Simulation summary

1. Sc3Cu2Zn in P4/mmm, -1% uniaxial strain along [110]: DFT (r2SCAN) (remark: without LO-TO splitting) top zone-centre optical mode 238 cm-1
2. Mg6SeTe5 in R3, no. 146, biaxially strained by +1% in the (10-10) plane: DFT (r2SCAN) (remark: without LO-TO splitting) top zone-centre optical mode 275 cm-1
3. Zr2Co2NiPd in C2/m, no. 12: DFT (PBEsol) (remark: without LO-TO splitting) top zone-centre optical mode 328 cm-1
4. CsLiMnTe2 in I-4m2: hybrid DFT (HSE06) (remark: not the ground state; without LO-TO splitting) top zone-centre optical mode 305 cm-1
5. NaCoO2 in P4/nmm, no. 129: MACE-MPA-0+D3(BJ) (machine-learned potential) (remark: not the ground state; without LO-TO splitting) top zone-centre optical mode 684 cm-1; vs experiment: NaCoO2 (alpha, three-layer hexagonal cell, R-3m): highest zone-centre phonon 586.4 cm⁻¹ (powder, 300 K, Raman)
6. Cd5HgTe6 in P3m1, no. 156: DFT (r2SCAN) (remark: without LO-TO splitting) top zone-centre optical mode 159 cm-1
7. Cs3NaMoWO8 in P3m1, no. 156: DFT (PBEsol) (remark: without LO-TO splitting) top zone-centre optical mode 925 cm-1
8. CsRb2MgBr5 in Immm, no. 71, biaxially strained by -1.5% in the (100) plane: DFT (PBEsol) (remark: without LO-TO splitting) top zone-centre optical mode 231 cm-1
9. sulvanite-type Cu3VTe4: DFT (r2SCAN) (remark: without LO-TO splitting) top zone-centre optical mode 293 cm-1
10. Ir4PdAuZn6 in I4/mmm, no. 139, uniaxially strained by +2% along [001], zero transverse strain: PET-MAD-S 1.6 (machine-learned potential) (remark: without LO-TO splitting) top zone-centre optical mode 222 cm-1
11. Au2ZnSnSeTe3 in Cm: PET-OMAD-S (machine-learned potential) (remark: without LO-TO splitting) top zone-centre optical mode 187 cm-1
12. SrPdGe3 in I4mm, no. 107, pressure: 5 GPa: hybrid DFT (HSE06) (remark: without LO-TO splitting) top zone-centre optical mode 233 cm-1